[PET-OMat-S (machine-learned potential)] MnPdS2 [Pmm2] (remark: not the ground state; without LO-TO splitting): highest optical phonon frequency at Γ = 362 cm-1
[optB88-vdW] ordered Hf0.5Ti0.5NbN2 [Pmm2]: D(E) averaged from about 0.2 eV below to about 0.2 eV above EF = 0.449 states/eV per atom
[SevenNet-0 (machine-learned potential)] SnHfSi2O8 [I-4]: shear modulus (VRH average) = 85.91 GPa, isotropic Young's modulus in the Voigt–Reuss–Hill (VRH) scheme = 227.0 GPa, single-crystal elastic constant C11 = 399.6 GPa, single-crystal elastic constant C12 = 173.9 GPa, single-crystal elastic constant C13 = 138.6 GPa, single-crystal elastic constant C33 = 258.4 GPa
[PET-OMat-S (machine-learned potential)] FeNi3 [R-3m], biaxial ε∥ = +3%, (0001) plane: volume = 11 Å³/atom [experiment: unstrained FeNi3 (Pm-3m): volume 11.14 Å³/atom (diffraction)]
[SevenNet-l3i5 (machine-learned potential)] CaSrCrBiSe6 [F-43m]: formation energy = -0.7 eV per atom
[DFT-PBEsol] SnSiO4 [P21], +0.75% uniaxial strain along [001]: volume = 18 Å³/atom
[DFT (LDA)] MgSn3Cd2O6 [P4mm], at 3 GPa: reciprocal of the direction-averaged inverse hole effective mass = 0.795 mₑ
[DFT-r2SCAN] Nb3SnPb2O9 [P-3m1]: lattice parameter a = 5.746 Å, unit-cell edge length c = 6.987 Å, D_calc = 7.943 g/cm^3, mean distance to the closest neighbouring atom = 2.191 Å, minimum distance from Sn to its nearest neighbors = 2.858 Å, distance from tin to the furthest atom in its first coordination sphere = 2.873 Å
[DFT-PBE] NbP [I4_1md]: lattice parameter a = 3.342 Å, unit-cell edge length c = 11.45 Å, D_calc = 6.438 g/cm^3, mean distance to the closest neighbouring atom = 2.542 Å, minimum distance from Nb to its nearest neighbors = 2.542 Å, distance from niobium to the furthest atom in its first coordination sphere = 2.545 Å [experiment: a = 3.325, c = 11.38 Å (NbP type, room-temperature phase), density 6.5 g/cm³ (tetragonal, 298 K)]
[DFT-PBE] LiBiSe3 [R-3c] (remark: doubtful: it includes the strain energy of another functional's geometry): formation energy = -0.2 eV per atom
[DFT-r2SCAN] Zn2CdO3 [P6_3mc], uniaxial strain ε = +2.4% along [0001]: volume = 13 Å³/atom
[DFT-PBEsol] Bi3SbSe2Te4, nanosheet, both in-plane lattice constants changed by +0.75%: mean distance to the closest neighbouring atom = 2.968 Å, vertical height h between the lowest and highest atoms = 7.291 Å, minimum distance from Se to its nearest neighbors = 2.851 Å, distance from selenium to the furthest atom in its first coordination sphere = 2.878 Å